formula	symmetry	case	theory	remark	volume [Å³/atom]	lab value
BaO2Zn	P3121, trigonal	under biaxial strain of -1.6% in the (10-10) plane	GGA-PBEsol	-	16.3	unstrained BaO2Zn (P3121): volume = 17.00 Å³/atom (diffraction)
Pb4N2BrI	R-3m	-	GGA-PBEsol	-	23.9	-
OZn	P63mc, hexagonal	-	HSE	-	11.9	-
NiTa7	I4/mmm, tetragonal	P = 3 GPa	MS-PBEl	-	16.6	-
NaCl-type CdS	-	-	GGA-PBEsol	-	19.7	CdS (F-43m): volume = 24.81 Å³/atom (diffraction)
AuNi4Ti	F-43m, cubic	P = 5 GPa	MACE-MPA-0 (machine-learned potential)	-	12.4	-
LiNbO3-type O3TiZn	-	-	GGA-PBEsol	-	10.2	-
Cu2SnZr	P63/mmc, hexagonal	under biaxial strain of -3.6% in the (0001) plane	GGA-PBEsol	-	15.9	-
AlCo2Cu2Ti3	Pmm2, orthorhombic	-	PET-OMat-S (machine-learned potential)	-	13.7	-
Sc6CoNi	Pmmm	+1.2% uniaxial strain along [010]	GGA-PBEsol	-	19.5	-
B6Lu2Mg	P63/mmc, hexagonal	-	GGA-PBEsol	-	10.5	-
GaMgN3Si	Cc, monoclinic	-	HSE	-	10.8	-
AlCuHg2Se4	I-42m, tetragonal	-	GGA-PBEsol	-	24.9	-
mu-Co7Nb6	-	P = 20 GPa	PET-OMat-S (machine-learned potential)	-	12.7	-
Te2O2SeS	Pm	-2% biaxial strain in the (001) plane	r2SCAN+D3(BJ)	-	19.2	-
chalcopyrite-type CuN2P	-	under biaxial strain of -0.8% in the (100) plane	vdW-DF-cx	-	9.6	-
Li3NbS2Se2	Cmm2	-	r²SCAN	-	29.0	-
In7Te	Fm-3m, cubic	ε_[111] = +0.8%, uniaxial	r²SCAN	doubtful: the k-mesh, or the interpolation on it, may be too coarse	27.9	-
Ag2CuLi3	Amm2, orthorhombic	under biaxial strain of -1% in the (001) plane	r2SCAN+rVV10	-	14.8	-
BeMg3N2O	P4/mmm, tetragonal	-	TM	-	10.2	-
Hf2Ir	I4/mcm, tetragonal	-	r²SCAN	-	19.7	-
Cl4Cu2Mg	Aem2, orthorhombic	-	BEEF-vdW	doubtful: this method may have relaxed the cell to another structure than the given one	24.6	-
CuMnRbTe2	I-4m2, tetragonal	ε_[001] = -2.4%, uniaxial	SCAN+rVV10	-	27.9	-
AuBi4Pd3Sr2	P-4m2, tetragonal	-	r²SCAN	-	26.2	-